Simulation summary

orthorhombic Mn2NiCuAs2 (Pmn2_1) by r2SCAN => site magnetic moment (max.) 3.93 μ_B, saturation magnetization 0.00 T, spin polarization ratio at the Fermi energy (absolute value) 0.0 %, energy advantage of parallel spin alignment over the best alternative arrangement -90 meV per magnetic atom
Sc7BCl12 (R-3) by PBE => V/N 23 Å³ per atom; vs measured: volume 21.75 Å³/atom (diffraction)
hexagonal Nb2NiBe3 (P6_3/mmc) by r2SCAN => site magnetic moment (max.) 0.36 μ_B, saturation magnetization 0.22 T, spin polarization ratio at the Fermi energy (absolute value) 20 %, energy advantage of parallel spin alignment over the best alternative arrangement 3.4 meV per magnetic atom
triclinic PbF4 (lead tetrafluoride) (P-1) by PBE => calculated smallest valence-to-conduction band separation at the same k-point 2.65 eV